Simulation summary

- Cl6CrRbV (space group P-31c): PBEsol+DMFT maximum long-time d-shell magnetic moment in the paramagnetic phase 3.002 Bohr magnetons, maximum equal-time d-shell moment 3.125 Bohr magnetons
- Ni7Pt (space group P-6m2), ε = +1.5% along [11-20], all other strain components zero: MEAM (force field) strain energy Es 2.384 meV per atom, axial stress under uniaxial loading (tensile positive) 4.289 GPa
- NbO16Ta3Y4 (space group C2), in the Sc4Ta3NbO16 lattice: Hartree-Fock theoretical min. direct gap 13.53 eV
- AsMnPd5 (space group P4/mmm), -2% equibiaxial strain in (001): DFT (PBEsol) (remark: not the ground state) magnetization M 0.00 μ_B/atom
- AlAs6Ga4In (space group Pmm2), in the InGa4AlP6 lattice: HSEsol theoretical band gap Eg 1.72 eV
- S2Sc4SiSn (space group I-4m2): SevenNet-0 (machine-learned potential) V/N 20.7 Å^3/atom
- FeNiZr4 (space group I422): hybrid DFT (HSE06) bulk modulus K 125 GPa
- Fe2GeHf (space group Fm-3m): hybrid DFT (HSE06) theoretical band gap Eg 1.73 eV
- Cu4MnS5 (space group I-4), -1% equibiaxial strain in (001): BEEF-vdW (remark: doubtful: the smearing may have much effect on the result) magnetization M 0.11 μ_B/atom
- Se2Si (space group Ibam), P = 6 GPa: LAK theoretical band gap Eg 1.74 eV; vs measured: Se2Si (phase not stated) at ambient pressure: band gap = 2.4 eV
- La8O8STe3 (space group P4/mmm): MACE-MPA-0 (machine-learned potential) elastic stiffness constant C44 12.83 GPa, Poisson's ratio νH in the Hill approximation 0.321, longitudinal sound velocity vl (polycrystalline) 4.080 km s⁻¹, isotropic aggregate VS 2.094 km s⁻¹, θD^el 250.5 K
- BaCaS4Sr2 (space group Cmmm), -3% equibiaxial strain in (001): PET-OMat-S (machine-learned potential) V/N 27.0 Å^3/atom
- Ag4LiSc5 (space group P4/mmm): DFT (r2SCAN) ΔEf -0.19 eV/atom
- CdCo3V4O12 (space group Im-3): PET-OMat-S (machine-learned potential) (remark: without LO-TO splitting) highest Γ-point phonon frequency 711 cm⁻¹
- Ge3Si4C5 (space group P3m1): MS-B86bl average DOS within approximately ±0.4 eV of the Fermi level 0.165 states/eV per atom
- NaGaW2O8 (space group P-3m1): r2SCAN+rVV10 theoretical band gap Eg 5.05 eV
- Bi2IS4Sc (space group C2/m): PET-MAD-S 1.6 (machine-learned potential) Voigt–Reuss–Hill shear modulus 22.11 GPa, Young's modulus (Voigt–Reuss–Hill average) 54.36 GPa, Poisson's ratio νH in the Hill approximation 0.230, longitudinal sound velocity vl (polycrystalline) 3.355 km s⁻¹, isotropic aggregate VS 1.988 km s⁻¹, θD^el 219.5 K
- CHN5O3 (space group Cc): HSE06+D3 lattice parameter a 8.020 Å, cell parameter along the c axis 6.322 Å, volumetric mass density 1.918 g/cc, average nearest-neighbor distance ⟨dNN⟩ 1.221 Å, β (conventional cell) 100.2 deg, distance from oxygen to the closest atom in its first coordination shell 1.014 Å; vs measured: a = 7.995, b = 9.14, c = 6.227 Å (single crystal, 173 K, single-crystal X-ray diffraction, on the paper's own axes)
- Al2Se3 (space group Pna21): DFT (r2SCAN) direction-averaged hole mass mh (harmonic mean) 0.399 m_0
- TiMnAs (space group P-62m), spins parallel: DFT-LDA (remark: doubtful: the average over energy may be far from the value at the Fermi level itself, and can even change the other way) average DOS within approximately ±0.2 eV of the Fermi level 0.726 states/eV per atom
- Cu4GeMg2S6Se2Si (space group Cm), P = 10 GPa: hybrid DFT (HSE06) conduction-band effective mass 0.35 m_0
- HgBe2Zn2STe4 (space group P1): hybrid DFT (HSE06) theoretical band gap Eg 2.44 eV
- AuTa5 (space group C2/m): DFT (PBEsol) V/N 17.5 Å^3/atom
- CuSiTi (space group P63/mmc): SevenNet-0 (machine-learned potential) ΔEf -0.54 eV/atom